First-principles data

Li<sub>6</sub>NbPS<sub>8</sub> [F-43m, No. 216]
functional: G0W0 from r2SCAN
computed direct–fundamental quasiparticle gap difference (G₀W₀, electron–hole interaction neglected): 0.00 eV

orthorhombic PdSe<sub>2</sub> [Pbca, No. 61]
functional: optB88-vdW
formation energy: -0.26 eV per atom

As [Cmce, No. 64]
functional: r²SCAN
formation energy: 0.00 eV per atom
experiment: As (yellow): formation enthalpy 14.6 kJ/mol (relative to gray arsenic)

OsSbO4 [C2/c]
functional: r²SCAN
largest site-resolved magnetic moment: 0.98 Bohr magnetons
μ_0M_s: 0.00 T
energy advantage of parallel spin alignment over the best alternative arrangement: -123.2 meV per magnetic atom

RbTl<sub>5</sub>S<sub>3</sub> [Cm, No. 8]
functional: r2SCAN+rVV10
theoretical density: 7.28 g cm⁻³
crystal binding energy relative to isolated atoms: 2.99 eV per atom

Cr<sub>4</sub>ZnSb<sub>4</sub>Te [R3m, No. 160]
functional: r²SCAN
formation energy: -0.20 eV per atom

CsLuCdTe<sub>3</sub> [Cmcm, No. 63]
functional: PBE
theoretical density: 5.79 g cm⁻³
formation energy ΔE<sub>cp</sub> relative to the most competing phases: -8 meV atom⁻¹
crystal binding energy relative to isolated atoms: 3.19 eV per atom
experiment: density 6.106 g/cm³ (orthorhombic, X-ray density)

NiVSe [Pnma]
functional: PBE
formation energy: -0.14 eV per atom

CuMnInSe<sub>3</sub> [Cm, No. 8]
functional: r²SCAN
atomic volume: 24.7 Å³/atom

MnPdGa<sub>4</sub> [P4<sub>2</sub>/mmc, No. 131]
functional: r²SCAN
theoretical density: 7.48 g cm⁻³
formation energy ΔE<sub>cp</sub> relative to the most competing phases: 40 meV atom⁻¹
crystal binding energy relative to isolated atoms: 3.40 eV per atom
DOS at E<sub>F</sub>: 0.32 per eV per atom

RbClO3 [R3m]
functional: PBE
atomic volume: 20.1 Å³/atom
experiment: volume 17.51 Å³/atom (diffraction)

PbMnO<sub>3</sub> [Pnma, No. 62]
functional: r2SCAN+U
theoretical density: 8.89 g cm⁻³
formation energy ΔE<sub>cp</sub> relative to the most competing phases: 127 meV atom⁻¹
DOS at E<sub>F</sub>: 0.29 per eV per atom

Sr2CaBr6 [P321]
functional: r2SCAN+rVV10
atomic volume: 35.5 Å³/atom

BaAgBi [P6<sub>3</sub>/mmc, No. 194]
functional: r²SCAN
formation energy: -0.80 eV per atom

ScPdZn<sub>2</sub> [Cmcm, No. 63]
functional: r²SCAN
magnetization M: 0.00 Bohr magnetons per atom

Ba<sub>2</sub>Pb(BO<sub>3</sub>)<sub>2</sub> [C2/m, No. 12]
functional: HSE06
computed band gap: 3.75 eV